Calculated properties

With HSE06, we obtain for chalcopyrite CuBS2 a theoretical smallest direct gap of 2.768 eV. In experiments on it, the optical gap is 3.61 eV (at an unstated temperature, by diffuse reflectance, on a powder).

With EAM (force field), we obtain for TiMo3 (No. 71) a volume of 16 Å³ per atom.

Calculations on anti-CdCl2-type cesium monoxide (No. 166) with PBE0@PBE yield a theoretical band gap of 3.0 eV. Experimentally, it has a band gap of 2.0 eV.

With HSE06, we obtain for HfZrCu2Ga2 (P-3m1) a theoretical band gap of 0.0 eV.

With TM, we obtain for 9R-zinc(II) sulfide (No. 160) (remark: doubtful: the cell isn't fully relaxed) a mean electron effective mass of 0.19 electron masses. Experimentally, ZnS (phase not stated) has an electron mass of 0.27 m_e (300 K, zincblende and wurtzite not distinguished).

With PBEsol+DMFT, we obtain for YTiPt2 (No. 123) a largest lasting moment of a d shell in the paramagnet of 0.100 μB, a largest instantaneous moment of a d shell of 1.570 μB and a mass enhancement of the quasiparticles of 1.071.

With r²SCAN+D3(BJ), we obtain for C16H11ClO (No. 1) a longest distance from Cl to its first shell of neighbours of 1.735 Å.

Calculations on Ti2NbCo6Ni3 (R3m) with SevenNet-l3i5 (machine-learned potential) yield a formation energy of -0.3 eV per atom.

Calculations on MgZn2Se2Te (No. 156) with r²SCAN0 yield a theoretical band gap of 2.3 eV.

Calculations on AlPb2TaO6 (I4/m) (at 6 GPa) with mBJ yield a theoretical smallest direct gap of 3.832 eV.

With LDA, we obtain for ordered WS1.5Se0.5 (No. 8) (+1.2% isotropic strain within the (100) plane) a theoretical smallest direct gap of 1.554 eV.

With PBEsol, we obtain for Cs2GeClBr3 (No. 71) (-3% (001) biaxial strain, out-of-plane dimension fixed) a hole mass (harmonic mean over directions) of 0.112 m_e, an energy relative to the unstrained cell of 12.15 meV/atom and a mean in-plane stress, positive in tension of -1.911 GPa.

Calculations on CoPt2Ni5 (No. 139) (uniaxially strained by +0.75% along [001]) with r2SCAN yield a volume of 12 Å³ per atom.

Calculations on In4N2AsSb (No. 25) with PBEsol (remark: without LO-TO splitting) yield a highest zone-center phonon frequency of 420 cm⁻¹.

Calculations on CsNa2P (No. 160) with SevenNet-0 (machine-learned potential) yield a shear modulus (Hill average) of 9.29 GPa, a Young's modulus (Hill average) of 22.67 GPa, an elastic constant C11 of 45.28 GPa, an elastic constant C12 of 13.85 GPa, an elastic constant C13 of 4.43 GPa and an elastic constant C33 of 12.51 GPa.

With PBEsol, we obtain for Lu2Zr2S7 (No. 227) a bulk modulus of 84 GPa.

Calculations on ZnPtF6 (No. 163) with HSE06 yield a mean electron effective mass of 1.39 electron masses.

With PBEsol, we obtain for In5GaAlN7 (R3m) a theoretical band gap of 0.6 eV.

With mBJ, we obtain for ordered AlP0.25As0.25Sb0.5 (No. 8) (uniaxially strained by +3% along [001]) a hole mass (harmonic mean over directions) of 0.377 m_e.

Calculations on MgGa2SnN4 (No. 25) (uniaxially strained by -2.4% along [010]) with DD-RSH-CAM yield a theoretical smallest direct gap of 1.941 eV.

Calculations on C10H8BrNO2S (No. 2) with HSE06+D3 (remark: doubtful) yield a hole mass (harmonic mean over directions) of 2.891 m_e.

With HLE16, we obtain for CuS2C2O6F6 (No. 2) (uniaxially strained by -1% along [010]) a largest spin moment on one atom of 0.565 μB.

With PET-MAD-S 1.6 (machine-learned potential), we obtain for SrCaIrRh3 (No. 160) a shear modulus (Hill average) of 45.42 GPa, a Young's modulus (Hill average) of 121.8 GPa, an elastic constant C11 of 192.9 GPa, an elastic constant C12 of 85.60 GPa, an elastic constant C13 of 96.63 GPa and an elastic constant C33 of 211.1 GPa.

With SG4, we obtain for Ti3V3MoCo (No. 42) a density of states within about 0.4 eV of the Fermi level of 1.260 states/eV per atom.